Within r²SCAN, Ta2NbC3 (space group I4/mmm) is found to have an elastic constant C33 of 734.9 GPa, an elastic constant C44 of 192.0 GPa, a Drude plasma energy (mean over directions) of 7.099 eV, a Drude plasma energy (in the basal plane) of 8.133 eV, a Drude plasma energy (along c) of 4.347 eV and a resistivity times mean free path, ρλ (mean over directions) of 8.851 10⁻¹⁶ Ω m².
AlB3N4 (space group P-43m, #215) (sheared by +1.12% between the [110] and [001] axes) was studied in MACE-MPA-0 (machine-learned potential), where its energy relative to the unstrained cell equals 0.714 meV/atom and its shear stress equals 2.895 GPa.
Zr2RuN (space group P6_3/mmc, #194) was studied in r²SCAN, where its volume equals 15.2 Å³ per atom.
antiperovskite Sc3InC (space group Pm-3m, #221) was studied in PET-OMAD-S (machine-learned potential), where its volume equals 18.3 Å³ per atom.
ordered Cd0.5Hg0.5Te (space group P-4m2, #115) was studied in LDA, where its energy of mixing from CdTe and HgTe in the F-43m structure equals 4.314 meV/atom.
Within PBE, powellite (CaMoO4) is found to have a volume of 13.4 Å³ per atom. Experimentally, CaMoO4 (I41/a) has a volume of 12.98 Å³/atom (diffraction).
Zr2CN (space group R3m, #160) was studied in PBE, where its density of states within about 0.2 eV of the Fermi level equals 0.396 states/eV per atom and its mean Fermi velocity equals 4.452 10⁵ m/s.
InBSbP (space group P3m1, #156) was studied in PBEsol, where its density of states within about 0.2 eV of the Fermi level equals 0.359 states/eV per atom and its mean Fermi velocity equals 8.380 10⁵ m/s.
Within PBEsol, B2 ScZn is found to have an elastic constant C44 of 73.04 GPa, a Poisson's ratio (Hill average) of 0.260, a longitudinal speed of sound in a polycrystal of 5.383 km/s, a transverse speed of sound in a polycrystal of 3.066 km/s and an elastic Debye temperature of 387.0 K.
hexagonal close-packed Zr (under 6 GPa) was studied in r²SCAN (remark: without LO-TO splitting), where its highest zone-center phonon equals 171 cm⁻¹.
KO3Br (space group R3m) (+2.4% biaxial strain in the (0001) plane) was studied in LDA, where its calculated band gap equals 3.73 eV.
Within GFN1-xTB (tight binding), zinc-blende Sn0.5Ge0.5 (-1.5% biaxial strain parallel to (001)) is found to have a volume of 28.0 Å³ per atom.